At the PET-MAD-S 1.6 (machine-learned potential) level, NiSi$_{2}$ in No. 225 (-1% biaxial strain parallel to (001)) shows a volume of 12.8 Å³ per atom. In the lab, unstrained NiSi2 (Fm-3m) shows a volume of 13.17 Å³/atom (diffraction). According to GGA-PBEsol, Hf3TiB4 in Cmmm (at 6 GPa) has a volume of 12.8 Å³ per atom. At the GGA-PBEsol level, Ti$_{6}$VC$_{2}$N$_{5}$ in No. 160 (+0.5% biaxial strain parallel to (0001)) shows a volume of 9.4 Å³ per atom. According to GGA-PBEsol, YTlBr4 in Cmmm has a volume of 37.6 Å³ per atom. At the GGA-PBEsol level, Ni$_{4}$SiGe$_{3}$ in No. 8 (uniaxial [100] strain of -0.8%) shows a volume of 12.8 Å³ per atom. According to PET-MAD-S 1.6 (machine-learned potential), β-NaS (-3% biaxial strain parallel to (11$\bar{2}$0)) has a volume of 21.0 Å³ per atom. When unstrained NaS (R-3m) is measured, the volume is 26.23 Å³/atom (diffraction). According to GGA-PBE, AuIn in No. 123 (initialized in the P4/mmm phase) has a volume of 21.3 Å³ per atom. At the GGA-PBE level, Ge$_{5}$Si in No. 119 shows a volume of 23.3 Å³ per atom. According to MACE-MPA-0+D3(BJ) (machine-learned potential), LaAlNb$_{2}$O$_{8}$ in No. 5 has a volume of 13.2 Å³ per atom. At the GGA-PBE level, BiTaSe$_{4}$ in No. 8 shows a volume of 29.2 Å³ per atom. According to GFN1-xTB (tight binding), B$_{2}$NP in No. 187 (remark: doubtful: it relaxed to a cell whose proportions differ from the given one's by over 8%) has a volume of 11.7 Å³ per atom. At the rev-vdW-DF2 level, AlB$_{3}$N$_{4}$ in No. 25 (at p = 6 GPa) shows a volume of 8.7 Å³ per atom. At the PBEsol+D3(BJ)-ATM level, LiOH in No. 129 (uniaxial [110] strain of -0.8%) shows a volume of 8.2 Å³ per atom. Experimentally, unstrained LiOH (P4/nmm) has a volume of 9.08 Å³/atom (diffraction). At the vdW-DF-cx level, WMoP2As2 in Cm, no. 8 (+2% uniaxial strain along [001]) shows a volume of 16.2 Å³ per atom. At the GGA-PBE level, HfMoTi$_{2}$O$_{8}$ in No. 35 shows a volume of 11.4 Å³ per atom. At the PET-MAD-S 1.6 (machine-learned potential) level, Sn$_{2}$GeSb in No. 8 shows a volume of 26.0 Å³ per atom. At the GGA-PBEsol level, RbSrLaMoO$_{6}$ in No. 216 shows a volume of 15.5 Å³ per atom. According to GGA-PBE, open-framework Si (Si24) (+1.5% biaxial strain parallel to (100)) has a volume of 22.5 Å³ per atom. Experiment gives unstrained Si (Fd-3m) a volume of 20.02 Å³/atom (298 K, diffraction). At the EAM (force field) level, Fe$_{2}$Pt$_{3}$Ni$_{3}$ in No. 99 shows a volume of 12.2 Å³ per atom. At the LAK level, MgFBr in P63/mmc shows a volume of 22.9 Å³ per atom. At the GFN1-xTB (tight binding) level, GaAl$_{5}$P$_{3}$As$_{3}$ in No. 156 (+1% biaxial strain parallel to (0001)) shows a volume of 22.0 Å³ per atom. At the GGA-PBEsol level, InAl$_{2}$P$_{3}$ in No. 156 shows a volume of 22.0 Å³ per atom. According to GGA-PBEsol, Sr2InVO6 in Fm-3m has a volume of 12.6 Å³ per atom. At the rev-vdW-DF2 level, NbBiTe4 in P2_1/m (at 3 GPa) shows a volume of 29.0 Å³ per atom.